Simulation summary

compound & symmetry & case & method & remark & average volume per atom [Å³ per atom] & experimental value \\
\hline
W$_6$CaO$_{18}$ & #191 & - & PET-MAD-S 1.6 (machine-learned potential) & - & 14.3 & - \\
hexagonal RuHfP & - & -3% biaxial strain in the (11-20) plane & DFT (PBEsol) & - & 14.1 & - \\
GaB$_5$N$_4$P$_2$ & #38 & - & GFN1-xTB (tight binding) & - & 12.9 & - \\
TaSiCSn & #156 & - & DFT (PBEsol) & - & 16.6 & - \\
Na2Ni3SbO8 & R-3m & - & DFT (PBEsol) & - & 11.2 & - \\
Cu$_2$MgSiSe$_4$ & #31 & -4.5% uniaxial strain along [100] & PET-OMat-S (machine-learned potential) & - & 22.1 & unstrained Cu2MgSiSe4 (Pmn21): volume = 21.98 Å³/atom (293 K, diffraction) \\
Ga2AsBi & P-4m2 & -0.75% biaxial strain in the (110) plane & SevenNet-0 (machine-learned potential) & - & 28.2 & - \\
Sn$_5$Fe$_6$Ho$_3$ & #71 & - & DFT (PBE) & - & 19.2 & - \\
ZrHf$_3$Se$_5$Te$_3$ & #6 & -1.5% biaxial strain in the (001) plane & PBE+D3(BJ) & - & 25.4 & - \\
NiMn$_3$P$_2$ & #26 & - & DFT (PBE) & - & 11.6 & - \\
AlGa$_4$As$_3$Sb$_2$ & #8 & -1.6% biaxial strain in the (001) plane & DFT (PBE) & - & 25.6 & - \\
SiSnGe2O8 & Cmmm & - & SevenNet-0 (machine-learned potential) & - & 10.0 & - \\
GaIn$_3$As$_3$Sb & #38 & - & DFT-LDA & - & 27.8 & - \\
TlSbPF & #160 & +1.5% uniaxial strain along [1-100] & DFT-LDA & doubtful: it relaxed to a cell whose proportions differ from the given one's by over 8% & 21.5 & - \\
GeSi$_2$O$_6$ & #21 & - & DFT-LDA & - & 14.1 & - \\
NbHf$_3$O$_8$ & #25 & - & SevenNet-l3i5 (machine-learned potential) & - & 11.3 & - \\